DFT results

Calculations on CuMn3O8 (R-3m) with r²SCAN yield a ⟨μ_spin(Mn)⟩ including induced moments of 2.65 μ_B. With r2SCAN+rVV10, we obtain for RbAuS3 (C2/c, monoclinic) an average Bader charge of Rb of 0.85 e, an average Bader charge of Au of 0.05 e and an average Bader charge of S of -0.30 e. Calculations on Cu7Al (Fm-3m, cubic) with r²SCAN yield a shear modulus of elasticity of 55.9 GPa, an E of 150 GPa, a Poisson coefficient of 0.34, a crystal density of 8.32 g/cm³, an inverse volume compressibility of 156 GPa and a universal anisotropy index A^U of 2.3. With r²SCAN, we obtain for LuCu6O8I (Fm-3m, cubic) a size of the spin moment per copper atom with spin-orbit interaction included of 0.45 μ_B and a total spin mag. moment incl. SO coupling of 3.99 μB per formula unit. Calculations on Pd2CrTe6 (C2/m, monoclinic) with HSE06 yield a theoretical electronic band gap of 0.00 eV. With r²SCAN, we obtain for Li3Dy2ErS6 (C2/m, monoclinic) a m_h* (⊥ ab plane) of 0.45 mₑ, a hole effective mass along a of 2.2 mₑ and a hole mass along the b-axis of 2.2 mₑ. Calculations on the 119Sn Mössbauer spectrum of Rb6Zn4Sn5S17 (I-4m2) with r2SCAN+rVV10 yield an average isomer shift relative to CaSnO3 or SnO2 of 1.30 mm/s. Calculations on hcp In with r²SCAN yield an indium electric field gradient (V_zz) of 0.54 ×10²¹ V/m², an asymmetry parameter η of the In EFG tensor of 0.00, a size of the In NMR quadrupolar coupling C_Q of 10.2 MHz and a highest ν_NQR(In) of 1.69 MHz. Measurements on In (I4/mmm) find a quadrupole coupling of 45.24 MHz (for In, for ¹¹⁵In, at 4.2 K, by nuclear quadrupole resonance, on a polycrystal). With r2SCAN+rVV10, we obtain for K8O3I2 (C2/m, monoclinic) a mean K Bader volume of 23.6 Å³, a mean O Bader volume of 24.2 Å³ and a mean I Bader volume of 64.7 Å³. Calculations on Zn2(PO4)(OH) (Pnnm, orthorhombic) with r²SCAN yield a shortest H–O distance of 0.97 Å, a shortest P–O distance of 1.54 Å and a shortest Zn–O distance of 1.99 Å. Calculations on C10H18N2NiO8 (P2_1/c, monoclinic) with HSE06 yield a theoretical smallest direct band-gap energy E_g,dir of 4.45 eV. Calculations on Ca2Mo3O8 (P6_3mc, hexagonal) with HSE06 yield a magnitude of the largest Mo magnetic moment within atomic spheres of 1.09 μ_B and a magnitude of the largest O magnetic moment within atomic spheres of 0.13 μ_B.